Task: estimate the r2SCAN+rVV10 result for Eu$_{3}$Tl$_{2}$ (space group C2/c, #15).
Answer: average volume per atom 32.2 Å³ per atom

Q: What does r²SCAN give for Ba3Ir2O9 (space group R-3m)?
A: The average volume per atom is 14.0 Å³ per atom.

Q: What does r²SCAN give for ZnBeO2 (space group I-42d)?
A: The average volume per atom is 9.0 Å³ per atom.

Q: What does r²SCAN give for SrGaAlS4 (space group P4/nbm)?
A: The average volume per atom is 23.8 Å³ per atom.

Task: estimate the GGA-PBEsol result for Mn$_{11}$Pd$_{21}$ (space group P4/mmm, #123).
Answer: average volume per atom 14.2 Å³ per atom

Q: What does r²SCAN give for Mn$_{3}$Al$_{10}$ (space group P6$_{3}$/mmc, #194)?
A: The average volume per atom is 14.8 Å³ per atom.

Q: What does r²SCAN give for orthorhombic zinc germanium dinitride (space group Pna2$_{1}$, #33)?
A: The average volume per atom is 11.3 Å³ per atom.
In experiments on ZnGeN2 (Pna21), the volume is 11.40 Å³/atom (diffraction).

Task: estimate the HSEsol result for MoIn$_{15}$As$_{16}$ (space group Fmm2, #42).
Answer: average volume per atom 27.5 Å³ per atom

Q: What does r²SCAN give for CuMnZrS4 (space group Imma)?
A: The average volume per atom is 19.2 Å³ per atom.

Q: What does r2SCAN+rVV10 give for Sb$_{2}$TeCl (space group R$\bar{3}$m, #166)?
A: The average volume per atom is 32.4 Å³ per atom.

Q: What does r2SCAN+rVV10 give for rock salt lead monotelluride (space group Fm$\bar{3}$m, #225)?
A: The average volume per atom is 34.2 Å³ per atom.
Experiment gives it a volume of 33.36 Å³/atom (120 K, diffraction).

Task: estimate the r²SCAN result for Lu$_{2}$ZrO$_{5}$ (space group C2/c, #15).
Answer: average volume per atom 13.7 Å³ per atom

Task: estimate the r2SCAN+rVV10 result for Hg$_{8}$Zn$_{3}$RhSe$_{12}$ (space group P1, #1).
Answer: average volume per atom 26.6 Å³ per atom

Q: What does r²SCAN give for Ba$_{5}$Pd$_{3}$ (space group C2/m, #12)?
A: The average volume per atom is 36.8 Å³ per atom.

Q: What does HSE give for Sr2LaSbO6 (space group P21/c)?
A: The average volume per atom is 15.0 Å³ per atom.

Task: estimate the r²SCAN result for Pb$_{2}$As$_{2}$O$_{5}$ (space group P2$_{1}$/c, #14).
Answer: average volume per atom 17.8 Å³ per atom
As measured, it has a volume of 17.26 Å³/atom (diffraction).

Task: estimate the r2SCAN+rVV10 result for NbNiSi (space group Pnma).
Answer: average volume per atom 13.3 Å³ per atom

Q: What does r²SCAN give for Ca$_{4}$Zr$_{4}$Ge$_{7}$O$_{24}$(CO$_{4}$) (space group P1, #1)?
A: The average volume per atom is 13.0 Å³ per atom.

Task: estimate the r²SCAN result for CeRuB2 (space group #62).
Answer: average volume per atom 12.8 Å³ per atom

Q: What does r²SCAN give for Cu$_{3}$AsTe$_{4}$ (space group Pmn2$_{1}$, #31)?
A: The average volume per atom is 26.4 Å³ per atom.

Task: estimate the r²SCAN result for lead(II) orthovanadate (space group P2$_{1}$/c, #14).
Answer: average volume per atom 15.5 Å³ per atom
Measurements on Pb3V2O8 (R-3m) find a volume of 16.27 Å³/atom (diffraction).

Q: What does r2SCAN+rVV10 give for NbVP (space group Pnma, #62)?
A: The average volume per atom is 13.9 Å³ per atom.

Q: What does r²SCAN give for gadolinium orthosilicate (space group Pnma, #62)?
A: The average volume per atom is 12.9 Å³ per atom.

Task: estimate the r²SCAN result for PaFeAl (space group C2/m, #12).
Answer: average volume per atom 18.0 Å³ per atom